orthorhombic intermetallic PtCo4Ni3 [Pmm2], +1% biaxial strain parallel to (010) / r²SCAN / magnetization M 1.25 μB/atom
monoclinic potassium iron oxide K6Fe2O5 [Cm], -0.8% [001] uniaxial strain / PBEsol+U / magnetization M 0.00 μB/atom
rhombohedral MnK2GeF6 [R-3] / PBEsol+U+SOC / magnetization M 0.50 μB/atom
tetragonal intermetallic Mn3FeCo4 [P4/mmm] / rVV10 / magnetization M 2.10 μB/atom
tetragonal RuMg6S6O2 [I4/mmm] / r2SCAN+rVV10 / magnetization M 0.13 μB/atom
trigonal lanthanum iridium bismuth oxide LaIrBiO6 [P-31c] / MS-B86bl / magnetization M 0.11 μB/atom
orthorhombic intermetallic Ti2Ta2CoAl7 [Imm2], -0.5% biaxial strain parallel to (001) / PBEsol / magnetization M 0.04 μB/atom
yttrium ruthenate pyrochlore, -0.5% [001] uniaxial strain / PBEsol / magnetization M 0.07 μB/atom
tetragonal intermetallic Mn3Ni [I4/mmm] / PBEsol+SOC / magnetization M 0.31 μB/atom
D022 Pd3V / LDA / magnetization M 0.00 μB/atom
trigonal vanadium tin platinum selenide VSnPtSe6 [P3m1] / r2SCAN+rVV10 / magnetization M 0.14 μB/atom
tetragonal manganese beryllium selenide MnBeSe2 [I-42d] / BEEF-vdW (remark: not the ground state) / magnetization M 1.25 μB/atom
orthorhombic intermetallic PuPt [Cmcm] / HLE17 / magnetization M 2.97 μB/atom [expt.: saturation moment per atom = 0.11 μB (magnetisation)]
NpSeO5, atomically thin sheet / PBEsol+U+D3(BJ) / magnetization M 0.14 μB/atom
Fe5MnSi2 [P-4m2] / r²SCAN (remark: doubtful: it relaxed to a cell whose proportions differ from the given one's by over 8%) / magnetization M 1.80 μB/atom
orthorhombic intermetallic Gd3Pb7 [Cmmm] / PBEsol / magnetization M 2.10 μB/atom